| Crystal | Symmetry | Case | Method | Remark | Result | measured |
|---|---|---|---|---|---|---|
| rhombohedral AlAs3In3P | R3m | (0001)-plane biaxial strain: +0.75% | PBE+D3(BJ) | - | hole mass (harmonic mean over directions) 0.081 m_e | - |
| hexagonal tungsten disulphide | P63/mmc | (0001)-plane biaxial strain: +2.4% | DFT (LDA) | - | hole mass (harmonic mean over directions) 0.559 m_e | WS2 (single layer, P63/mmc): hole mass = 0.39 m_e (monolayer, film, 300 K, parabolic fit of ARPES bands) |
| orthorhombic GeO6Si2 | C222 | - | DFT-PBE | doubtful | hole mass (harmonic mean over directions) 3.037 m_e | - |
| monoclinic O6SiTi2 | C2 | -1% axial strain in the [001] direction | AM05 | doubtful | hole mass (harmonic mean over directions) 1.874 m_e; energy relative to the unstrained cell 0.320 meV/atom; uniaxial stress, positive in tension -0.528 GPa | - |
| tetragonal lanthanum aluminum oxide | I4/mcm | strained +1.5% in shear between [110] and [001] | DFT-PBEsol | doubtful | hole mass (harmonic mean over directions) 1.456 m_e | - |
| Mg2Cd2SiGeO8 | Imm2 | - | DFT-PBEsol | - | hole mass (harmonic mean over directions) 1.047 m_e | - |
| Sr2HgGa2O6 | R-3m | on the lattice of Ba2HgGa2O6 | DFT-PBEsol | doubtful | hole mass (harmonic mean over directions) 1.290 m_e | - |
| orthorhombic Hf2KLaO6 | Pmm2 | - | DFT-PBEsol | doubtful | hole mass (harmonic mean over directions) 1.841 m_e | - |
| monoclinic C8Si7Sn | Pm | (001)-plane biaxial strain: +1.5% | DFT-PBEsol | - | hole mass (harmonic mean over directions) 0.657 m_e | - |
| rhombohedral Al2GaO6Sc | R3 | ordering with R3 symmetry, 50% of pairs unlike | DFT-PBE | - | hole mass (harmonic mean over directions) 2.250 m_e | - |
| tetragonal HfO6Pb2Sn | P4/mmm | - | DFT-PBE | - | hole mass (harmonic mean over directions) 1.675 m_e | - |
| CrTaO4 | I41md | +2.4% biaxial strain in the (110) plane | DFT-PBEsol | - | hole mass (harmonic mean over directions) 1.907 m_e; largest spin moment on one atom 2.770 μB; energy relative to the unstrained cell 10.72 meV/atom; mean in-plane stress, positive in tension 6.904 GPa | - |